1. PbGe5 (space group C2/m, monoclinic), -1.5% uniaxial strain parallel to [100]: GGA-PBE calculated band gap 0.00 eV
2. TaMoS4 (space group P-6m2, hexagonal), (0001) in-plane biaxial strain of +2%: PW91 density of states N(E) averaged over approximately E_F ± 0.2 eV 0.400 states/eV per atom
3. PtNi (space group P-6m2, hexagonal): r²SCAN cell volume per atom 13.3 A^3/atom
4. SrMgPt6O8 (space group Pm-3): MACE-MPA-0 (machine-learned potential) cell volume per atom 12.5 A^3/atom
5. Ga2AlNAs2 (space group P3m1, trigonal): MACE-MPA-0 (machine-learned potential) (remark: without LO-TO splitting) highest Γ-point phonon frequency 552 cm^-1
6. In3Al2GaSe4Te2, nanosheet, uniaxial strain ε_xx = +1.5%, x ∥ shortest lattice vector: PBE0@PBE IP 6.47 eV
7. WTe2, nanosheet: r²SCAN calculated band gap 1.17 eV
8. ordered InGa0.5Al0.5Se3 (space group R3, rhombohedral), +0.75% uniaxial strain parallel to [0001]: GGA-PBEsol (remark: doubtful) density of states N(E) averaged over approximately E_F ± 0.2 eV 0.014 states/eV per atom
9. Cd3Zn3S4Se2 (space group P3m1, trigonal), (0001) in-plane biaxial strain of -2%: PET-MAD-S 1.6 (machine-learned potential) cell volume per atom 22.8 A^3/atom
10. Mg2SnSe6O, nanosheet: PBEsol+D3(BJ) (remark: doubtful: it includes the strain energy of another functional's geometry) formation energy per atom -0.34 eV atom⁻¹
11. AgEuHfWO6 (space group F-43m, cubic): SevenNet-0 (machine-learned potential) minimum optical phonon frequency ω_min at the Γ point (imaginary modes negative) -170.8 cm^-1
12. antifluorite Na2S (space group Fm-3m), -1.6% biaxial strain in the (001) plane: r²SCAN cell volume per atom 22.2 A^3/atom; vs experiment: unstrained Na2S (Fm-3m): volume 23.39 Å³/atom (diffraction)
13. Li2TaSbO6 (space group R3): mBJ conduction-band effective mass 0.68 m_e
14. spinel CdIn2O4 (space group Fd-3m, cubic), (110) in-plane biaxial strain of +1.5%: GGA-PBE crystal density 6.588 g cm⁻³, average nearest-neighbor distance ⟨d_NN⟩ 2.219 Å, smallest first-neighbour distance of indium 2.212 Å, maximum first-shell bond length around indium 2.231 Å; vs experiment: unstrained CdIn2O4 (spinel, Fd-3m): density 6.92 g/cm³ (powder)
15. ordered Ta0.5Nb0.5P (space group Imm2, orthorhombic): GGA-PBE cell volume per atom 15.9 A^3/atom
16. ordered Ge0.75Si0.25 (space group C2/m, monoclinic), (001) in-plane biaxial strain of -2%: GFN1-xTB (tight binding) minimum optical phonon frequency ω_min at the Γ point (imaginary modes negative) 46.45 cm^-1
17. SnVSe4 (space group Pc): DFT-LDA net magnetic moment μ 0.17 μ_B/atom
18. ordered Cd0.5Zn0.5S0.75Se0.25 (space group P3m1, trigonal), uniaxial ε_[1-100] = +3.6%, ε_⊥ = 0: GGA-PBEsol average nearest-neighbor distance ⟨d_NN⟩ 2.428 Å, smallest first-neighbour distance of zinc 2.334 Å, maximum first-shell bond length around zinc 2.459 Å
19. Rb2KVF6 (space group Fm-3m, cubic), uniaxial ε_[111] = -3.6%, ε_⊥ = 0: GGA-PBE net magnetic moment μ 0.20 μ_B/atom
20. Si2CO6 (space group C2, monoclinic), -2.4% uniaxial strain parallel to [010]: DFT-LDA cell volume per atom 9.9 A^3/atom
21. L10 CuNi (space group P4/mmm, tetragonal), uniaxial ε_[100] = +3%, ε_⊥ = 0: PET-MAD-S 1.6 (machine-learned potential) ΔE vs. the undeformed cell 8.517 meV/atom, longitudinal stress in uniaxial tension (+) or compression (−) 8.010 GPa
22. Ge2Ga2Te5 (space group P-3m1, trigonal): MS2 density of states N(E) averaged over approximately E_F ± 0.2 eV 0.351 states/eV per atom
23. LiCaP (space group P-62m, hexagonal), (0001) in-plane biaxial strain of +2%: AM05 conduction-band effective mass 0.36 m_e
24. Hg6S4SeTe (space group P3m1, trigonal): HSE06+D3(BJ)-ATM calculated band gap 0.00 eV